compound & symmetry & system & theory & remark & result & experiment \\
\hline
Al1 Co1 Cu2 & No. 164 & under uniaxial strain of +0.75% in the [0001] direction & DFT-PBE & - & mean strain normal to the load axis -0.165 % & - \\
Cu5 Ni1 Sn2 & No. 38 & - & DFT (r2SCAN) & - & cell volume per atom 13.8 Å³ per atom & - \\
S2 Se4 Zr3 & No. 164 & using the Sn3S2Se4 cell parameters & DFT (LDA) & doubtful: the gap is so narrow that the bands may be inverted & conduction-band effective mass 0.49 m_e & - \\
Hf1 O4 Si1 & No. 119 & - & DFT (r2SCAN) & doubtful: it includes the strain energy of another functional's geometry & formation energy per atom -3.21 eV/atom & Hf1 O4 Si1 (I41/amd): formation enthalpy -2050 kJ/mol (powder, 298 K, drop solution calorimetry) \\
Ag2 H2 Pt1 & No. 71 & under uniaxial strain of +0.75% in the [010] direction & DFT-PBEsol & - & longest Pt–X distance (X = first-shell neighbor) 1.680 Å; mean strain normal to the load axis -0.289 % & - \\
Ba1 O6 Sr1 Ti2 & No. 44 & - & MS2 & doubtful: it includes the strain energy of another functional's geometry & formation energy per atom -3.30 eV/atom & - \\
ordered InTe0.5S0.5 & No. 46 & - & PET-OMat-S (machine-learned potential) & - & lowest zone-centre optic mode frequency (negative when imaginary) -33.27 cm-1 & - \\
ordered AlAs0.5Sb0.5 & No. 160 & ε_biax = +2% in the (11-20) plane & PBEsol+D3(BJ) & - & cell volume per atom 26.3 Å³ per atom & - \\
NbBSi2 & R3m & -1.5% biaxial strain in the (0001) plane & DFT-PBEsol & - & out-of-plane strain ε⊥ for the (0001) orientation 1.025 % & - \\
Al1 As1 Ga4 Sb4 & No. 8 & - & DFT-PBE & - & cell volume per atom 28.8 Å³ per atom & - \\
Cu7 Li1 O4 & No. 10 & - & MACE-MPA-0+D3(BJ) (machine-learned potential) & without LO-TO splitting & highest optical phonon frequency at Γ 829 cm-1 & - \\
ordered Sn0.125Si0.375Ge0.5 & No. 215 & ε_biax = -1% in the (001) plane & GFN1-xTB (tight binding) & - & total energy per atom referenced to zero strain 1.582 meV atom⁻¹; mean in-plane stress σ∥ (positive = tensile) -1.070 GPa & - \\
C2 La3 Ni13 & No. 191 & - & DFT-PBE & - & highest spin magnetic moment among all atomic sites 0.000 μ_B & - \\
Pd & No. 225 & - & DFT-PBE & - & frequency of the highest optical mode at Γ in the computed cell 208.9 cm-1 & - \\
In2 Mn1 Sn1 Te4 & No. 121 & ε_biax = -0.8% in the (001) plane & DFT-PBEsol & - & out-of-plane strain ε⊥ for the (001) orientation 0.746 % & - \\
As2 Se1 Te2 & No. 160 & - & PBE+D4 & - & G_Hill 32.31 GPa; Hill-averaged Young's modulus 79.93 GPa; relative total energy (C2/m phase taken as zero) -52.86 meV atom⁻¹; Hill-averaged Poisson ratio 0.237 & - \\
paraelectric SnPS3 & - & ε_biax = +1.5% in the (001) plane & WC & doubtful: it includes the strain energy of another functional's geometry & total energy per atom referenced to zero strain 5.033 meV atom⁻¹ & - \\
O4 Sc1 Ta1 & No. 65 & - & DFT-PBE & - & cell volume per atom 12.1 Å³ per atom & - \\
In2Ti3VO9 & C2/m & - & PBE+U & - & formation energy per atom -2.77 eV/atom & - \\
Cu1 Ga1 S1 Se1 & No. 25 & - & PET-OMAD-S+D3(BJ) (machine-learned potential) & - & compression modulus 82 GPa & - \\
Co1 Ge6 Ni1 Ru1 & No. 15 & - & DFT-PBE & - & formation energy per atom -0.13 eV/atom & - \\
Al1 Ga1 In2 N4 & No. 1 & ordered P1 structure with 56% unlike-atom pairs & PET-OMat-S+D3(BJ) (machine-learned potential) & - & cell volume per atom 13.3 Å³ per atom & - \\
Ga1 Mn6 Sn1 & No. 187 & under uniaxial strain of -1.6% in the [0001] direction & MACE-MPA-0 (machine-learned potential) & - & cell volume per atom 13.1 Å³ per atom & - \\
Fe2 Ni1 Ru1 & No. 10 & - & DFT-PBEsol & - & D_calc 9.849 g cm⁻³; average nearest-neighbor distance ⟨dNN⟩ 2.523 Å; lattice constant a 4.384 Å; lattice parameter b 2.523 Å; unit-cell parameter c 4.395 Å; β angle of the conventional unit cell 109.7 ° & - \\
Mo2 Nb1 Si4 Ta1 & No. 47 & - & rSCAN & doubtful: it includes the strain energy of another functional's geometry & formation energy per atom -0.12 eV/atom & - \\
ordered Sn0.5Si0.5O2 & No. 216 & - & DFT-PBE & - & low-frequency dielectric constant 4.5 & - \\
Hf1 S5 Se5 Sn3 Zr1 & No. 156 & - & hybrid DFT (HSE06) & - & calculated E_gap 1.11 eV & - \\
GaYBN3 & P3m1 & - & hybrid DFT (HSE06) & - & calculated Eg (direct) 2.256 eV & - \\
Co1 Ge1 Pt1 Si1 & No. 6 & ε_biax = +1.5% in the (001) plane & PET-OMat-S (machine-learned potential) & - & total energy per atom referenced to zero strain 4.944 meV atom⁻¹; mean in-plane stress σ∥ (positive = tensile) 3.649 GPa & - \\
Al1 Ga3 In4 N8 & No. 156 & ε_biax = -0.5% in the (11-20) plane & DFT (r2SCAN) & - & total energy per atom referenced to zero strain 0.724 meV atom⁻¹; mean in-plane stress σ∥ (positive = tensile) -1.552 GPa & - \\
Ag1 Cu2 In2 Ni3 & No. 25 & - & DFT-PBE & - & D_calc 9.201 g cm⁻³; average nearest-neighbor distance ⟨dNN⟩ 2.617 Å; lattice constant a 4.388 Å; lattice parameter b 5.625 Å; unit-cell parameter c 4.684 Å; mean bond length between the In site and its 12 nearest neighbours 2.752 Å & - \\
As1 Eu1 N1 Sn1 & No. 156 & - & SevenNet-0 (machine-learned potential) & - & elastic constant C44 4.73 GPa; Hill-averaged Poisson ratio 0.453; longitudinal sound velocity vl (polycrystalline) 3.037 km s⁻¹; polycrystalline transverse sound velocity 0.893 km s⁻¹; θD from elastic constants 105.9 K & - \\